r2SCAN gives Co3CaB (Pm-3m, no. 221) (remark: doubtful: the cell's symmetry or starting geometry may have kept it from a lower structure) a density of electronic states g(E) within roughly 0.2 eV on either side of the Fermi level of 0.470 states/eV per atom.

MACE-MPA-0 (machine-learned potential) gives TaNi6Tl (P4/mmm) a second-order elastic constant C44 of 91.09 GPa, a Poisson's ratio ν_H in the Hill approximation of 0.292, an aggregate compressional wave velocity V_P of 4.874 km/s, an aggregate shear-wave velocity V_S of 2.643 km/s and a Debye temperature Θ_D from the average sound velocity of 373.2 K.

PBEsol gives AlGaIn2As4 (P-4m2, no. 115) an E_form of -0.26 eV per atom.

PET-OMAD-S (machine-learned potential) gives GaAg2BSeS3 (P1, no. 1) an E_form of -0.37 eV per atom.

DD-r²SCANH gives Fr2PIBr4 (I4mm) a calculated electronic band gap of 4.16 eV.

r2SCAN gives CdN6 (C2, no. 5) (at 5 GPa) (remark: without LO-TO splitting) a top zone-centre optical mode of 2192 cm^-1.

r2SCAN gives HfZrSn (I4mm) a 300 K lattice-scattering resistivity in the basal plane of 60.97 μΩ cm, a c-axis electron-phonon resistivity at room temperature of 28.90 μΩ cm, an electron-phonon coupling constant λ of 0.251 and an electron mean free path λ (300 K) of 9.570 nm.

GFN1-xTB (tight binding) predicts that SiGe (Imm2, no. 44) (-2.4% biaxial strain in the (001) plane, other dimensions held) (remark: without LO-TO splitting) has a top zone-centre optical mode of 422 cm^-1. In experiments on Si0.5Ge0.5 (diamond-type random alloy, Fd-3m), the highest zone-centre phonon is 490 cm⁻¹ (film, 300 K, Raman scattering).

r2SCAN gives LuBiO3 (R-3) (remark: doubtful) a lattice parameter c of 14.68 Å.

LAK gives LiBGeO4 (I-4, no. 82) (remark: doubtful: it includes the strain energy of another functional's geometry) an E_form of -2.33 eV per atom.

PET-OMAD-S (machine-learned potential) gives In4Sn2SeS (I-4) a G_H of 13.62 GPa, a Young's modulus (Voigt–Reuss–Hill average) of 36.68 GPa, a maximum phonon frequency at Γ (simulation cell) of 218.1 cm^-1, a mixing energy relative to In2SnSe and In2SnS in the I-42d structure of 0.262 meV atom⁻¹, a Poisson's ratio ν_H in the Hill approximation of 0.347 and an aggregate compressional wave velocity V_P of 3.300 km/s.

r²SCAN+D3(BJ)-ATM predicts that Sc2Sr3O6 (I4/mmm, no. 139) has an average electronic part of the relative permittivity of 3.735, a direction-averaged n(0) of 1.933 and a birefringence (n_e − n_o) of -0.009.

HSE06 predicts that LaRhAs (I41md) has a V/N of 21.8 Å^3/atom. Experimentally, it has a volume of 21.84 Å³/atom (diffraction).

LDA gives W2TiMoSi4 (Pm) (remark: doubtful: it includes the strain energy of another functional's geometry) an E_form of -0.35 eV per atom.

r2SCAN gives MgCdSTe (P3m1) (-0.5% uniaxial strain along [0001]) an E_strain of 0.129 meV atom⁻¹ and an applied uniaxial stress (σ > 0 for tension) of -0.285 GPa.

BEEF-vdW gives InCu4Ag (F-43m, no. 216) a density of electronic states g(E) within roughly 0.2 eV on either side of the Fermi level of 0.348 states/eV per atom.